{"formula": "Cd2SeTe", "sg": "P3m1, #156", "xc": "PET-MAD-S 1.6 (machine-learned potential)", "remark": "without LO-TO splitting", "highest phonon wavenumber at q = 0 (without LO–TO splitting) [cm⁻¹]": 169}
{"formula": "Sc2InGaO6", "sg": "P-3m1", "case": "+1.5% uniaxial strain along [11-20]", "xc": "DFT-PBE", "calculated band gap [eV]": 1.98}
{"formula": "cubic BaTiO3", "sg": "Pm-3m, #221", "xc": "PW91+U", "effective mass of electrons [m_e]": 0.66, "measured": "BaTiO3 (P4mm): electron mass = 6.5 m_e"}
{"formula": "In2GaAlAs4", "sg": "I-4, #82", "xc": "rev-vdW-DF2", "V/N [Å^3/atom]": 26.4}
{"formula": "IrCo2", "sg": "P-3m1, #164", "case": "-1.2% strain applied along the [0001] axis", "xc": "DFT-PBE", "remark": "not the ground state", "magnetization M [μB per atom]": 1.11}
{"formula": "Ga3AlP3As", "sg": "Cm, #8", "case": "+1.5% strain applied along the [010] axis", "xc": "WC", "remark": "doubtful", "effective mass of electrons [m_e]": 0.34}
{"formula": "Pd2Si", "sg": "Fm-3m, #225", "case": "+1% (001) biaxial strain", "xc": "DFT-PBEsol", "calculated band gap [eV]": 0.00, "measured": "unstrained Pd2Si (P-62m): band gap = 0 eV (a metal, no gap)"}
{"formula": "Pb2SiC", "sg": "Cm", "xc": "WC", "remark": "doubtful: it includes the strain energy of another functional's geometry", "ΔH_f [eV per atom]": 0.70}
{"formula": "Ni2CuPb", "sg": "P3m1, #156", "xc": "DFT-PBEsol", "remark": "doubtful: it includes the strain energy of another functional's geometry", "ΔH_f [eV per atom]": 0.18}
{"formula": "Ge3N4", "sg": "I-43d", "xc": "r2SCAN+D3(BJ)-ATM", "V/N [Å^3/atom]": 11.2}
{"formula": "Na", "sg": "P63/mmc, #194", "xc": "DFT-PBE", "V/N [Å^3/atom]": 37.5, "measured": "volume = 37.81 Å³/atom (5 K, diffraction)"}
{"formula": "PbHgSeTe", "sg": "Pmm2, #25", "xc": "rSCAN", "calculated band gap [eV]": 0.16}
{"formula": "Ti3SnO8", "sg": "C2/m, #12", "case": "+1.2% (001) biaxial strain", "xc": "GFN1-xTB (tight binding)", "m_h* (harmonic average over directions) [m_e]": 0.791, "energy difference ΔE with respect to the unstrained lattice [meV atom⁻¹]": 1.625, "average in-plane normal stress (+ tensile, − compressive) [GPa]": 2.291}
{"formula": "ZrSi3O8", "sg": "C2, #5", "xc": "MACE-MPA-0 (machine-learned potential)", "ΔH_f [eV per atom]": -3.00}
{"formula": "CaSnSe2Te", "case": "sheet, on the lattice of PbSnSe2Te", "xc": "LDA (VWN)", "DOS near E_F (about ±0.2 eV) [states/eV per atom]": 0.797}
{"formula": "Pd3Ni3GeSi2", "sg": "P-6, #174", "case": "+1% (0001) biaxial strain", "xc": "DFT-PBEsol", "calculated band gap [eV]": 0.00}
{"formula": "WMoS4", "sg": "P-6m2", "xc": "rVV10", "ΔH_f [eV per atom]": -0.93}
{"formula": "In2GaAlSe6", "sg": "P-6m2, #187", "xc": "DFT-PBE", "density ρ [g/cm^3]": 5.239, "mean NN distance [Å]": 2.602, "a [Å]": 4.231, "cell parameter along the c axis [Å]": 16.36, "average distance from the Se site to the atoms in its nearest-neighbour shell [Å]": 2.639}
{"formula": "In2AlP2Sb", "sg": "Imm2", "case": "-3% biaxial strain in the (001) plane", "xc": "DFT (LDA)", "calculated band gap [eV]": 0.18}
{"formula": "Na2NI", "sg": "P-6m2, #187", "xc": "DFT (LDA)", "DOS near E_F (about ±0.2 eV) [states/eV per atom]": 0.331}
{"formula": "Hf3ZrO8", "sg": "Amm2, #38", "case": "under +5.4% shear between [010] and [100]", "xc": "PBE0", "calculated lowest direct band-gap energy E_dir [eV]": 6.501}
{"formula": "Nb2CAl", "sg": "R-3m", "xc": "DFT (LDA)", "calculated band gap [eV]": 0.00, "measured": "Nb2CAl (P63/mmc): band gap = 0 eV (a metal, no gap)"}
{"formula": "Mo3CrS4Se4", "sg": "P3m1, #156", "xc": "rVV10", "remark": "doubtful", "isotropic shear modulus μ (Hill approximation) [GPa]": 32.18, "VRH-averaged elastic modulus E [GPa]": 80.30, "c11 [GPa]": 179.4, "c12 [GPa]": 46.72, "c13 [GPa]": 14.66, "c33 [GPa]": 55.02}
{"formula": "LiYZn6P5", "sg": "I4mm, #107", "xc": "PBE+D3(BJ)", "DOS near E_F (about ±0.4 eV) [states/eV per atom]": 0.232}